compound & symmetry & case & expt. & method & remark & result \\
\hline
trigonal ordered W$_{0.5}$Mo$_{0.5}$S$_{1.5}$Se$_{0.5}$ & #156 & -1.2% strain applied along the [0001] axis & - & GFN1-xTB (tight binding) & - & calculated energy gap 1.06 eV \\
wurtzite cuprous chloride & #186 & - & CuCl (F-43m): highest zone-centre phonon = 166 cm⁻¹ (4.2 K, inelastic neutron scattering) & GFN1-xTB (tight binding) & without LO-TO splitting & highest optical phonon frequency at Γ 255 cm-1 \\
tetragonal TaVS$_5$ & #107 & at a pressure of 6 GPa & - & PET-OMat-S (machine-learned potential) & - & volume per atom 27.4 Å^3/atom \\
trigonal Ge$_2$Ga$_2$Te$_5$ & #164 & at a pressure of 2 GPa & - & LDA (VWN) & - & DOS(E$_F$) 0.392 states/eV per atom \\
tetragonal Li$_5$AgO$_2$S & #123 & +0.75% strain applied along the [100] axis & - & MACE-MPA-0 (machine-learned potential) & - & volume per atom 14.0 Å^3/atom \\
rhombohedral Sc$_2$Y$_2$AlN$_5$ & #160 & constrained to the Sc$_2$In$_2$AlN$_5$ lattice & - & rev-vdW-DF2 & - & electronic density of states near the Fermi level (within about 0.2 eV) 0.016 states/eV per atom \\
CuBiO2 & P4mm & - & - & PBE+D3(BJ) & - & electronic density of states near the Fermi level (within about 0.2 eV) 0.193 states/eV per atom; Fermi velocity averaged over the Fermi surface 5.200 10⁵ m/s \\
monoclinic Li$_2$ZrMn$_3$O$_8$ & #9 & - & - & r²SCAN & - & calculated E$_g$ sampled on the k-grid (possibly larger than the full-zone gap, set to 0 when less than 0.1 eV) 0.87 eV \\